DFT results

Experimentally, LiV2O5 (Pnma) has a volume of 11.66 Å³/atom (diffraction). r²SCAN+U predicts that LiV2O5 [Cmcm] has an average volume per atom of 10.5 Å³/atom.
HSE06 predicts that Sr3Nb2O8 [R-3m] has an average volume per atom of 15.8 Å³/atom.
r²SCAN gives HfFe6Be6 [C2/m] an average volume per atom of 10.5 Å³/atom.
r²SCAN predicts that Fe2NiPd [Pmmm] has an average volume per atom of 12.5 Å³/atom.
r²SCAN gives Ag7ZrF15 [Cm] an average volume per atom of 14.4 Å³/atom.
Measurements on GaAs (F-43m) find a volume of 22.59 Å³/atom (diffraction). r²SCAN+rVV10 predicts that wurtzite gallium arsenide has an average volume per atom of 22.5 Å³/atom.
r²SCAN predicts that Sc2Si3 [Pmma] (no spin) has an average volume per atom of 17.4 Å³/atom.
In experiments on BaBiO3 (P21/c), the volume is 16.36 Å³/atom (diffraction). r²SCAN gives low-temperature monoclinic barium bismuthate [P21/c] an average volume per atom of 16.6 Å³/atom.